Computed values

vdW-DF2 predicts that Li5NbO5 (C2/m) has a formation energy per atom of -2.65 eV/atom. PBEsol gives ZrSn$_{2}$ (Cmcm) a mean atomic volume of 22.4 Å³ per atom. LDA gives Sn$_{2}$PbSi$_{5}$ (Cm) (remark: doubtful: it includes the strain energy of another functional's geometry) a formation energy per atom of 0.19 eV/atom. r²SCAN gives Mn$_{2}$CoGe (F-43m) (remark: doubtful: the run may have ended in a false, metastable or unconverged electronic or spin state) a DOS near E$_{F}$ (about ±0.2 eV) of 0.450 states/eV per atom, an average v$_{F}$ of 4.255 10⁵ m/s, a spin polarization ratio near the Fermi energy of -17.54 % and a maximum local spin moment of 3.846 μB. PET-MAD-S 1.6+D3(BJ) (machine-learned potential) predicts that GaAl$_{2}$As$_{3}$ (I-4m2) (at 3 GPa) has an average κ$_{L}$ at room temperature of 45.11 W/m·K, a lattice thermal conductivity perpendicular to the c axis at room temperature of 48.47 W/m·K and an average κ$_{L}$ at room temperature (isotopically pure) of 45.58 W/m·K. r²SCAN predicts that Ruddlesden-Popper Ba2SnO4 (I4/mmm) (-1% uniaxial strain along [001]) has a mean atomic volume of 16.4 Å³ per atom. In experiments on unstrained Ba2SnO4 (I4/mmm), the volume is 16.17 Å³/atom (diffraction). PBEsol predicts that ordered CaCd$_{0.5}$Zn$_{0.5}$SeS (C2) has a total (electronic + ionic) dielectric constant of 8.8. r2SCAN+rVV10 predicts that La$_{2}$LuNi$_{2}$ (Cmmm) has a DOS near E$_{F}$ (about ±0.2 eV) of 0.733 states/eV per atom.